Calculated properties

We ran SevenNet-l3i5 (machine-learned potential) on MoAl2 (Cmmm) and found that its bulk modulus B$_{0}$ is 139 GPa. When orthorhombic MgCuAg (Imma, orthorhombic) is calculated with EAM (force field), the bulk modulus B$_{0}$ is 82 GPa. When tetragonal TiVO$_{4}$ (P$\bar{4}$2$_{1}$m, tetragonal) is calculated with PBEsol, the bulk modulus B$_{0}$ is 234 GPa. When ilmenite-type sodium niobium oxide is calculated with MACE-MPA-0+D3(BJ) (machine-learned potential), the bulk modulus B$_{0}$ is 76 GPa. Experimentally, NaNbO3 (Pbcm) has a bulk modulus of 157.5 GPa (298 K). We ran PBEsol on rhombohedral ZrTi$_{4}$N$_{5}$ (R$\bar{3}$m, rhombohedral) and found that its bulk modulus B$_{0}$ is 290 GPa. We ran PET-OMAD-S (machine-learned potential) on Rh (rhodium metal) and found that its bulk modulus B$_{0}$ is 275 GPa. As measured, it has a bulk modulus of 274.68 GPa. When trigonal Zn$_{2}$SeTe (P3m1, trigonal) is calculated with PET-OMAD-S (machine-learned potential), the bulk modulus B$_{0}$ is 55 GPa. We ran PBEsol on monoclinic Li$_{2}$Ga$_{2}$SeS$_{3}$ (Cm, monoclinic) and found that its bulk modulus B$_{0}$ is 43 GPa. When hexagonal TaSiC$_{2}$ (P6$_{3}$mc, hexagonal) is calculated with PBE, the bulk modulus B$_{0}$ is 198 GPa. We ran MACE-MPA-0 (machine-learned potential) on rhombohedral In$_{2}$ScGaO$_{6}$ (R3, rhombohedral) and found that its bulk modulus B$_{0}$ is 164 GPa. When rhombohedral Mg$_{2}$Zn$_{2}$Te$_{3}$Se (R3m, rhombohedral) is calculated with PBEsol, the bulk modulus B$_{0}$ is 44 GPa. We ran PBE on trigonal AgGaO$_{2}$ (silver gallium oxide) (P3m1, trigonal) and found that its bulk modulus B$_{0}$ is 88 GPa. When AgGaO2 (3-layer polytype, R-3m) is measured, the bulk modulus is 169 GPa (powder, synchrotron XRD to 9.7 GPa). We ran PBEsol on Cd3ZnTeS3 (R3m) and found that its bulk modulus B$_{0}$ is 58 GPa. When InAlTe2 (P-6m2) is calculated with MACE-MPA-0+D3(BJ) (machine-learned potential), the bulk modulus B$_{0}$ is 24 GPa. When tetragonal LaGe$_{2}$TaO$_{8}$ (I$\bar{4}$m2, tetragonal) is calculated with MACE-MPA-0+D3(BJ) (machine-learned potential), the bulk modulus B$_{0}$ is 181 GPa. We ran PET-MAD-S 1.6 (machine-learned potential) on trigonal WMoC (P3m1, trigonal) and found that its bulk modulus B$_{0}$ is 289 GPa. When PbCdSeTe (R3m) is calculated with SevenNet-0 (machine-learned potential), the bulk modulus B$_{0}$ is 44 GPa. We ran r2SCAN on tetragonal PdPtS$_{2}$ (I4$_{1}$22, tetragonal) and found that its bulk modulus B$_{0}$ is 127 GPa. When tetragonal TaP (tantalum phosphide) (I4$_{1}$md, tetragonal) is calculated with PET-OMat-S (machine-learned potential), the bulk modulus B$_{0}$ is 206 GPa. Measurements on it find a bulk modulus of 225 GPa (synchrotron XRD in a diamond anvil cell). We ran PBE+D3(BJ) on hexagonal Al$_{4}$B$_{4}$N$_{4}$As$_{3}$P (P$\bar{6}$m2, hexagonal) and found that its bulk modulus B$_{0}$ is 80 GPa. When triclinic Sn$_{5}$Pb$_{3}$S$_{2}$Se$_{2}$Te$_{4}$ (P1, triclinic) is calculated with MACE-MPA-0 (machine-learned potential), the bulk modulus B$_{0}$ is 30 GPa. We ran PET-OMat-S (machine-learned potential) on rhombohedral MgHgS$_{2}$ (R3m, rhombohedral) and found that its bulk modulus B$_{0}$ is 52 GPa. When rhombohedral Al$_{5}$P$_{3}$As$_{2}$ (R3m, rhombohedral) is calculated with PBE, the bulk modulus B$_{0}$ is 76 GPa. When KLiAg6Se4 (Cm) is calculated with PET-OMAD-S (machine-learned potential), the bulk modulus B$_{0}$ is 27 GPa.